Cd1 Se2 Zn1 in P3m1 was studied in DFT (LDA), where its calculated smallest direct gap equals 0.502 eV. Measurements on Cd1 Se2 Zn1 (alloy, F-43m) find a band gap of 2.1 eV (experimental value quoted from Adachi's 2009 compilation).
Within DFT-PBEsol, Cu8 O3 S1 in P-42m (uniaxial strain ∥ [110]: +1%) is found to have a calculated smallest direct gap of 0.662 eV.